Crystal; Symmetry; Case; Theory; Result; lab value
ZrTaAl4; Imma; -; MACE-MPA-0 (machine-learned potential); formation energy -0.37 eV atom⁻¹; -
HfZrMo4N6; P312; -; PBE; density of states N(E) averaged over approximately EF ± 0.4 eV 0.321 states/eV per atom; -
orthorhombic LaScO3; Pnma; -; WC; calculated min. direct gap 3.924 eV; band gap 6.0 eV (onset of optical conductivity)
rhombohedral Al4C3; -; uniaxially strained by +2.4% along [1-100]; HSEsol; calculated band-gap energy 1.95 eV; unstrained Al4C3 (R-3m): band gap 2.0 eV (approximate value)
Sr5V2InO10; I4/mmm; -; PBE+U; magnetic moment 0.17 Bohr magnetons per atom; -
MgTe3; P-421m; -3% biaxial strain in the (001) plane, other dimensions held; PET-MAD-S 1.6 (machine-learned potential); lowest optical phonon frequency at Γ (imaginary shown as negative) 15.98 cm-1; -
NbSe2; -; sheet, isotropic in-plane strain of +3.6%; PBEsol; "mean NN distance 2.617 Å; out-of-plane distance between the outermost atoms 3.264 Å; shortest Nb–neighbor distance in the first coordination shell 2.617 Å; longest Nb–neighbour distance in the first coordination sphere 2.617 Å"; -
MgZn4O5; R3m; +3% biaxial strain parallel to (0001); rigid-ion Morse (force field); V/N 12.1 Å3/atom; -